Task: estimate the r²SCAN result for a neutral As vacancy in K2AuAsS4 (space group P21/m) (32-atom cell).
Answer: theoretical widest gap near the Fermi level 1.008 eV and theoretical gap between filled and empty levels 0.000 eV

Task: estimate the BEEF-vdW result for Ta3B2 (space group P4/mbm).
Answer: density of states within about 0.4 eV of the Fermi level 0.290 states/eV per atom

Task: estimate the r2SCAN+rVV10 result for Li substituting for Al (next to 7 Al and 5 Mn) in γ2-Mn5Al8 (space group R3m) (1 in 16).
Answer: density of states within about 0.4 eV of the Fermi level 0.472 states/eV per atom, spin polarisation near the Fermi level -27.63 %, net spin moment of the cell 28.95 μB and largest spin moment on one atom 3.358 μB

Q: What does GGA-PBEsol give for Li2BaSiTe4 (space group I-42m)?
A: The elastic constant C13 is 18.69 GPa, the elastic constant C33 is 35.07 GPa, the elastic constant C44 is 13.68 GPa, the Poisson's ratio (Hill average) is 0.287, the longitudinal speed of sound in a polycrystal is 3.176 km/s and the transverse speed of sound in a polycrystal is 1.736 km/s.

Task: estimate the GGA-PBEsol result for Y6Ni6AlGa2 (space group Immm).
Answer: energy of formation -0.57 eV/atom

Task: estimate the GGA-PBEsol result for the (110) surface plane of Tm2Si2O7 (thulium disilicate) (space group C2/m) (film thickness 5.3 Å) (remark: not the ground state).
Answer: surface energy 1.06 J/m2

Q: What does TM give for a two-dimensional (2D) nanosheet of PdPt3Se8 (space group R-3m) (thickness 1 layer)?
A: The ionization energy is 5.66 eV.

Q: What does HSE12s give for a neutral Al vacancy in MgIrRhAl (space group F-43m) (32-atom cell)?
A: The density of states within about 0.4 eV of the Fermi level is 0.293 states/eV per atom.

Task: estimate the r²SCAN result for the (100) surface of In2Ga3As4Sb (space group I-4m2) (6.3 Å film).
Answer: mean distance to the nearest neighbour 2.539 Å, distance between the film's outermost nuclei 5.208 Å and shortest distance between two atoms 2.455 Å

Q: What does GGA-PBEsol give for the (100) surface of CoNiSi4 (space group Pmmn) (7.5 Å film)?
A: The work function is 5.06 eV.

Q: What does r²SCAN give for Zn6La2Ge3 (space group P-62m)?
A: The energy of formation is -0.51 eV/atom.

Q: What does r2SCAN+rVV10 give for an O_F center (site 1 of 3) in MnSrF5 (space group C2/c) (1 out of 20) (remark: not the ground state; doubtful: it includes the strain energy of another functional's geometry)?
A: The substitution energy is 2.05 eV.

Task: estimate the r²SCAN result for the (001) surface plane of MoNb10 (space group C2/m) (film thickness 12.3 Å).
Answer: mean distance to the nearest neighbour 2.712 Å, distance between the film's outermost nuclei 11.15 Å and shortest distance between two atoms 2.528 Å

Task: estimate the HSE result for the (100) surface plane of Cu2CaAs2 (space group P4/nmm) (film thickness 8.2 Å).
Answer: work function 4.39 eV

Task: estimate the HSEsol result for the (100) surface of BeCd3Te4 (space group I-42m) (12.5 Å film).
Answer: ionization energy 5.96 eV

Q: What does GGA-PBEsol give for the (010) surface plane of Bi2Pb2RbCs (space group Imm2) (film thickness 10.5 Å)?
A: The electron affinity is 3.38 eV.

Task: estimate the r²SCAN result for a slab cut parallel to the (110) plane of Sn2In3Au3 (thickness ≈ 10 Å, indexed as {110} in the underlying tetragonal cell, Sb substituted for the outermost In).
Answer: work function 4.54 eV

Q: What does HSE give for a neutral Ta-on-Si antisite (site 2 of 2) in LaSi2TaO8 (space group I-4) (24-atom cell, from the pure elements) (remark: doubtful: it includes the strain energy of another functional's geometry)?
A: The defect formation energy is 1.82 eV.

Q: What does HSE give for a Co_Ru^{0} center (next to 6 Co, 2 Ru, 2 Ti and 2 W) in Co3Ru3WTi (space group P-4m2) (32-atom simulation cell)?
A: The density of states within about 0.4 eV of the Fermi level is 0.639 states/eV per atom.

Q: What does HSE give for the (110) surface plane of Heusler AlPd2Ti (film thickness 19.7 Å)?
A: The work function is 4.24 eV.

Q: What does GGA-PBEsol give for a Va_Al^{0} center in Al3AuY3Si2 (space group P31m) (54-atom simulation cell)?
A: The density of states within about 0.4 eV of the Fermi level is 0.441 states/eV per atom.

Task: estimate the vdW-DF-C09 result for a Br_S center (site 2 of 3) in PtSnS3Te (space group P3m1) (1 out of 12).
Answer: density of states within about 0.4 eV of the Fermi level 0.434 states/eV per atom

Q: What does r²SCAN give for a Va_O^{0} center (3-fold site) in PdScLa2O6 (space group C2/m) (30-atom supercell, elemental reference states)?
A: The defect formation energy is 2.44 eV.

Q: What does r²SCAN give for a (100) film of CrCo5 (about 7 Å thick ({110} on the underlying cubic axes), with Fe for the outermost Co) (remark: doubtful)?
A: The density of states within about 0.2 eV of the Fermi level is 0.994 states/eV per atom, the spin polarisation near the Fermi level is -59.61 % and the largest spin moment on one atom is 3.064 μB.

Task: estimate the GGA-PBEsol result for an I_Se center in Cu5Se2O (space group P2_1/m) (1 out of 8).
Answer: lattice constant a 3.821 Å, lattice constant b 11.61 Å, lattice constant c 6.204 Å, mean distance from the doped site to its 6 nearest neighbours 2.779 Å and change in volume per atom 2.298 %

Q: What does GGA-PBEsol give for Ag2GeS3 (space group P2_1/c)?
A: The theoretical smallest direct gap is 0.944 eV.
As measured, Ag2GeS3 (Cmc21) has a smallest direct gap of 2.13 eV (powder, UV-vis diffuse reflectance).

Task: estimate the HSE result for the (11-20) surface plane of Cu2AgRu (space group P3m1) (film thickness 5.3 Å).
Answer: net moment 0.20 μB/atom

Task: estimate the PET-OMat-S (machine-learned potential) result for Hf5Zn (space group Cmmm) (remark: without LO-TO splitting).
Answer: top optical phonon 145 cm-1

Task: estimate the r²SCAN result for the (110) surface plane of Fe2GeSi (space group P4/mmm) (film thickness 5.9 Å).
Answer: net moment 0.97 μB/atom

Task: estimate the r2SCAN+rVV10 result for the (100) surface plane of FeZr3 (space group Cmcm) (film thickness 8.1 Å).
Answer: net moment 0.31 μB/atom

Task: estimate the DFT-LDA result for Te substituting for P (site 2 of 2) in Ga4NP2As (space group Cm) (1 in 8) (remark: doubtful: it includes the strain energy of another functional's geometry).
Answer: substitution energy 1.07 eV

Q: What does DFT-LDA give for the (100) surface plane of AuRbSe (space group Cmcm) (film thickness 6.8 Å)?
A: The ionization energy is 4.43 eV.